DFT results

When SrNiCu₂ (#166) is calculated with WC, the density of states within about 0.2 eV of the Fermi level is 0.485 states/eV per atom and the mean Fermi velocity is 4.991 10⁵ m/s.

We ran SOGGA on ordered Ti₂Se₀.₅S₀.₅ (#187) (remark: doubtful: the average over energy may be far from the value at the Fermi level itself, and can even change the other way) and found that its density of states within about 0.2 eV of the Fermi level is 0.613 states/eV per atom.

When SrCuIn₃ (#107) is calculated with DFT-PBEsol, the density of states within about 0.2 eV of the Fermi level is 0.374 states/eV per atom, the shear modulus (Hill average) is 26.30 GPa, the Young's modulus (Hill average) is 67.92 GPa, the elastic constant C11 is 89.34 GPa, the elastic constant C12 is 24.66 GPa and the elastic constant C13 is 44.98 GPa.

We ran r2SCAN+SOC on V₃TaRu₂ (#123) and found that its density of states within about 0.2 eV of the Fermi level is 1.099 states/eV per atom.

When IrPtAl₂ (#67) is calculated with BEEF-vdW, the density of states within about 0.2 eV of the Fermi level is 0.468 states/eV per atom.

We ran HISS on Cu₅Ag (#187) (remark: doubtful) and found that its density of states within about 0.2 eV of the Fermi level is 0.232 states/eV per atom.

When rhombohedral lanthanum iron oxide (+2.4% biaxial strain in the (0001) plane) is calculated with AM05, the density of states within about 0.2 eV of the Fermi level is 0.567 states/eV per atom, the spin polarisation near the Fermi level is -51.89 % and the largest spin moment on one atom is 3.336 μB. In experiments on unstrained LaFeO3 (Pnma), the ordered moment is 4 μB (for Fe, 290 K, neutron powder diffraction).

When FeCoNi₂ (#123) (-1% biaxial strain in the (001) plane) is calculated with DFT-r2SCAN, the density of states within about 0.2 eV of the Fermi level is 0.575 states/eV per atom, the mean Fermi velocity is 4.081 10⁵ m/s, the spin polarisation near the Fermi level is -51.72 %, the largest spin moment on one atom is 3.030 μB, the energy relative to the unstrained cell is 2.183 meV/atom and the mean in-plane stress, positive in tension is -3.458 GPa.

We ran DFT-PBEsol on WGa₃ (#25) and found that its density of states within about 0.2 eV of the Fermi level is 0.376 states/eV per atom, its mean Fermi velocity is 5.294 10⁵ m/s, its shear modulus (Hill average) is 52.72 GPa, its Young's modulus (Hill average) is 141.1 GPa, its Drude plasma energy (mean over directions) is 4.911 eV and its resistivity times mean free path, ρλ (mean over directions) is 13.32 10⁻¹⁶ Ω m².

We ran LAK on Ta₃B₄ (#71) and found that its density of states within about 0.2 eV of the Fermi level is 0.248 states/eV per atom.

When Sr₄AgAs (#10) is calculated with HISS, the density of states within about 0.2 eV of the Fermi level is 0.401 states/eV per atom.

When Hf₅Cd (#123) is calculated with DFT-r2SCAN, the density of states within about 0.2 eV of the Fermi level is 1.077 states/eV per atom.